{"formula": "TiSnO3", "sg": "R3m", "xc": "r²SCAN", "atomic volume [Å³ per atom]": 12.6}
{"formula": "Li2Zn2InGaP4", "sg": "Pmm2, no. 25", "xc": "r²SCAN", "atomic volume [Å³ per atom]": 18.5}
{"formula": "Ru4AlSi3", "sg": "R-3m, no. 166", "xc": "r²SCAN", "atomic volume [Å³ per atom]": 12.5}
{"formula": "Au4SiSe4", "sg": "Pban", "xc": "r2SCAN+rVV10", "atomic volume [Å³ per atom]": 26.8}
{"formula": "Ca2FePdH6", "sg": "P-3m1, no. 164", "xc": "r²SCAN", "atomic volume [Å³ per atom]": 10.4}
{"formula": "TiCo4Be3", "sg": "Im-3m, no. 229", "xc": "r²SCAN", "atomic volume [Å³ per atom]": 9.6}
{"formula": "Cu4BeP2", "sg": "Ibam, no. 72", "xc": "r²SCAN", "atomic volume [Å³ per atom]": 12.0}
{"formula": "NaAgAs2", "sg": "Pna21, no. 33", "xc": "r²SCAN", "atomic volume [Å³ per atom]": 22.5}
{"formula": "Bi2Ti2O7", "sg": "P41212", "xc": "r2SCANh", "atomic volume [Å³ per atom]": 12.8}
{"formula": "LiGaAl2GeAs4", "sg": "R3m, no. 160", "xc": "r²SCAN", "atomic volume [Å³ per atom]": 22.8}
{"formula": "SnGe2Te3", "sg": "P3m1, no. 156", "xc": "HSEsol", "atomic volume [Å³ per atom]": 28.0}
{"formula": "Zr3Co3CuSnBi2", "sg": "Imm2", "xc": "r2SCAN+rVV10", "atomic volume [Å³ per atom]": 17.9}
{"formula": "RbWSbO6", "sg": "P4122, no. 91", "xc": "r²SCAN", "atomic volume [Å³ per atom]": 15.0}
{"formula": "AgCdZn2", "sg": "Cmcm", "xc": "r²SCAN", "atomic volume [Å³ per atom]": 16.6}
{"formula": "TaC", "sg": "P63/mmc, no. 194", "observed": "TaC (Fm-3m): volume 11.04 Å³/atom (diffraction)", "xc": "r²SCAN", "atomic volume [Å³ per atom]": 11.4}
{"formula": "Sn2GeTe3", "sg": "P31, no. 144", "xc": "r²SCAN", "atomic volume [Å³ per atom]": 31.5}
{"formula": "FeCoB2", "sg": "Pmn21, no. 31", "xc": "r²SCAN", "atomic volume [Å³ per atom]": 7.8}
{"formula": "PbPoO3", "sg": "Cc, no. 9", "xc": "r²SCAN", "atomic volume [Å³ per atom]": 16.8}
{"formula": "Mn3RhPd2", "sg": "C2/m", "xc": "r²SCAN", "atomic volume [Å³ per atom]": 14.5}
{"formula": "Li4Au2InSn", "sg": "R3m, no. 160", "xc": "r²SCAN", "atomic volume [Å³ per atom]": 17.0}
{"formula": "Ag2Mg5Cd3I18", "sg": "P321", "xc": "r2SCAN+rVV10", "atomic volume [Å³ per atom]": 34.6}
{"formula": "Sc4HO3", "sg": "Pm-3m, no. 221", "xc": "r²SCAN", "atomic volume [Å³ per atom]": 11.1}
{"formula": "Nd2PdSi3", "sg": "P6/mmm, no. 191", "xc": "r²SCAN", "atomic volume [Å³ per atom]": 20.9}
{"formula": "ReSeS", "sg": "P-1, no. 2", "xc": "vdW-DF-cx", "atomic volume [Å³ per atom]": 19.5}